First-principles data

crystal	symmetry	system	method	remark	result	measured
Sr2Mg2Au2SiGe3	C2	-	HSE12+SOC	-	volume 21 Å³/atom	-
WMoC2	Pmm2	-	RPA@r²SCAN	-	formation energy -0.2 eV/atom	-
rhombohedral Hf$_3$Al$_2$B$_4$	R32	+0.8% [1-100] uniaxial strain	HISS	-	volume 12 Å³/atom	-
orthorhombic Sr$_3$In$_4$	Immm	-	HSE06 hybrid DFT	-	volume 34 Å³/atom	-
MgLa2O4	Imma	on the lattice of MgY2O4	DD-RSH-CAM	-	calculated smallest direct gap 4.883 eV	-
monoclinic Ba$_5$MgS$_6$	C2/m	-	SevenNet-0 (machine-learned potential)	-	formation energy -1.9 eV/atom	-
monoclinic BSiGeP	Cc	-	DFT (PBEsol)	-	formation energy -0.1 eV/atom	-
rhombohedral HfV$_2$MoO$_6$	R3	-	vdW-DF-cx	doubtful	magnetic moment 0.2 μB/atom	-
monoclinic Ag$_2$GeS$_3$	Cc	(010) plane strained biaxially by -1%	HSE06 hybrid DFT	without LO-TO splitting	highest zone-center phonon 429 cm-1	-
cubic CoN	F-43m	-1.5% [110] uniaxial strain	HSE06 hybrid DFT	-	lowest optical phonon at the zone centre (negative if imaginary) 664.4 cm⁻¹	-
rhombohedral BaSrPtZn	R3m	-	r²SCAN+D3(BJ)-ATM	doubtful	mean Fermi velocity 3.244 10⁵ m/s	-
orthorhombic TaWMo$_2$C$_4$	Pmm2	-	r2SCAN meta-GGA	-	formation energy -0.2 eV/atom	-
orthorhombic RhCu$_2$Al$_4$	Cmmm	-	PET-OMat-S (machine-learned potential)	-	formation energy -0.5 eV/atom	-
Au2Ag2Al	I4/mmm	-	PET-MAD-S 1.6 (machine-learned potential)	-	shear modulus (Hill average) 24.75 GPa; Young's modulus (Hill average) 68.83 GPa; elastic constant C11 122.2 GPa; elastic constant C12 96.13 GPa; elastic constant C13 97.74 GPa; elastic constant C33 117.0 GPa	-
cubic Be$_3$ZnSe$_4$	P-43m	-	TASK	-	calculated band gap 4.0 eV	-
tetragonal ScFeGa$_5$	P4/mmm	-	r2SCAN meta-GGA	-	lattice constant a 4.110 Å; lattice constant c 6.580 Å; density 6.716 g/cm³; mean distance to the nearest neighbour 2.550 Å	-
rhombohedral Pb$_4$HgS$_5$	R-3m	-	DFT (PBEsol)	-	formation energy -0.5 eV/atom	-
cubic ZrPt$_3$	-	+1.5% biaxial strain parallel to (001), zero out-of-plane strain	HSE06 hybrid DFT	without LO-TO splitting	highest zone-center phonon 158 cm-1	-
rhombohedral LaYSbTe	R3m	-	MS1	-	density of states within about 0.2 eV of the Fermi level 0.408 states/eV per atom; mean Fermi velocity 6.422 10⁵ m/s	-
orthorhombic TaNbB$_4$	Pmmm	superlattice with 1/1 periodicity	PET-MAD-S 1.6 (machine-learned potential)	-	formation energy -0.7 eV/atom	-
rhombohedral In$_3$Ga$_2$As$_2$P$_3$	R3m	-	SevenNet-0 (machine-learned potential)	-	lowest optical phonon at the zone centre (negative if imaginary) 32.99 cm⁻¹	-
BaLa2Ag	P4mm	-	PET-MAD-S 1.6 (machine-learned potential)	without LO-TO splitting	highest zone-center phonon 100 cm-1	-
KVBr6	F-43m	-	PET-MAD-S 1.6 (machine-learned potential)	-	volume 32 Å³/atom	-
cubic Ti$_3$SnC	Pm-3m	-	SG4	-	formation energy -0.7 eV/atom	-
Cs2CaCd2Se4	C2/m	-	DFT (PBEsol)	without LO-TO splitting	highest zone-center phonon 213 cm-1	-
TiZn	Cmmm	-	DFT-LDA	doubtful: it includes the strain energy of another functional's geometry	formation energy -0.2 eV/atom	-
PtCu3	C2/m	on the lattice of PtAu3	MACE-MPA-0 (machine-learned potential)	-	lowest optical phonon at the zone centre (negative if imaginary) 10.91 cm⁻¹	-
tetragonal Hf$_4$CB$_3$	P4/mmm	-	HISS	-	density of states within about 0.2 eV of the Fermi level 0.291 states/eV per atom	-
tetragonal AuCu	I4$_1$/amd	-	r2SCAN meta-GGA	-	density of states within about 0.2 eV of the Fermi level 0.284 states/eV per atom; mean Fermi velocity 10.87 10⁵ m/s	-
tetragonal HfTiAuCu	P4mm	-	PET-OMat-S (machine-learned potential)	-	lowest optical phonon at the zone centre (negative if imaginary) 99.61 cm⁻¹	-
GdIr3Pt2	Cmmm	-	r2SCAN meta-GGA	-	volume 18 Å³/atom	-
rocksalt ZrN	Fm-3m	(110) plane strained biaxially by +0.8%	r2SCAN meta-GGA	-	volume 12 Å³/atom	unstrained ZrN (Fm-3m): volume 11.99 Å³/atom (diffraction)